First-principles data

- Co₃IrGeSi₃ (R3), at a pressure of 2.5 GPa: SevenNet-l3i5 (machine-learned potential) (remark: without LO-TO splitting) maximum zone-center phonon frequency (no LO-TO splitting) 403 cm-1
- MgZnO₂ (magnesium zinc oxide) (P3m1), under biaxial strain of +1.2% in the (0001) plane: DFT-PBE volume per atom 12.4 Å³/atom
- SnSi7Ge8 (P-4m2): PET-OMAD-S (machine-learned potential) (remark: without LO-TO splitting) maximum zone-center phonon frequency (no LO-TO splitting) 396 cm-1
- Ge₂ZrSiO₆ (Pmm2): SevenNet-0 (machine-learned potential) (remark: without LO-TO splitting) maximum zone-center phonon frequency (no LO-TO splitting) 1001 cm-1
- δ-TiH2 (Fm-3m): CHGNet 0.3.0 (machine-learned potential) volume per atom 7.2 Å³/atom; vs expt.: volume 7.42 Å³/atom (diffraction)
- CaSrZr₂O₆ (calcium strontium zirconium oxide) (Cmmm): MACE-MPA-0+D3(BJ) (machine-learned potential) bulk elastic modulus 154 GPa
- Zr₂SiN₄ (Cc): DFT-PBE volume per atom 12.1 Å³/atom
- defect chalcopyrite Ga₂ZnSe₄ (I4̄): DFT-PBEsol directionally averaged hole effective mass (harmonic mean) 0.264 mₑ
- HfZr₂CrN₄ (hafnium zirconium chromium nitride) (P4mm): MACE-MPA-0 (machine-learned potential) (remark: not the ground state) elastic stiffness c44 87.25 GPa
- TiW2Se6 (R-3): DFT (r2SCAN) computed E_g 0.00 eV
- LuNbO₄ (lutetium niobium oxide) (P4̄m2): DFT-PBE E_form -2.94 eV atom⁻¹
- BaSrTi2O6 (P4/mmm), -2.4% uniaxial strain along [100]: PET-OMAD-S (machine-learned potential) strain-induced change in total energy 6.376 meV/atom, axial stress under uniaxial loading (tensile positive) -7.095 GPa